Calculated properties

In experiments on CdCl2 (R-3m), the band gap is 6.4 eV (single crystal, near-normal-incidence reflectance). In experiments on CdCl2 (hexagonal, R-3m), the density is 4.047 g/cm³ (298 K). With HSE06+D3, we obtain for CdCl₂ (P4/nmm) a calculated minimum direct band gap of 3.45 eV, a ρ of 4.46 g/cm^3 and an E_hull (compound itself excluded from the hull) of 146 meV per atom.
Calculations on PaSiSe (P4/nmm) with r²SCAN yield a cell volume per atom of 21.6 Å^3/atom.
Experimentally, MgGa2Se4 (defect chalcopyrite-like, tetragonal, I-4) has a band gap of 2.96 eV (powder, 300 K, UV-Vis-NIR diffuse reflectance). Calculations on MgGa₂Se₄ (I4̄2m) with HSE06+D3 yield a calculated energy gap of 2.28 eV.
Calculations on MnV₂O₇ (P312) with r²SCAN+U yield a ρ of 3.14 g/cm^3.
With r²SCAN, we obtain for K2Pb2O3 (I213) a formation energy of -1.42 eV atom⁻¹.
With GGA-PBEsol, we obtain for YOs₂B₂ (Fddd) a cell volume per atom of 14.3 Å^3/atom.
Calculations on MoMnP (Pnma) with r²SCAN yield a cell volume per atom of 12.7 Å^3/atom.
With r²SCAN, we obtain for Cs₂Pt₃AgTl₄ (P6/mmm) a net magnetization of 0.00 μB/atom.